pyrite-type CdS2: calculated and measured properties

Lattice constant a
- calculated, DFT-PBEsol: 6.286 Å
- calculated, DFT-r2SCAN: 6.349 Å
- calculated, DFT-PBE: 6.404 Å
- experiment: 6.303 Å (pyrite)
- experiment: 6.303 Å (powder)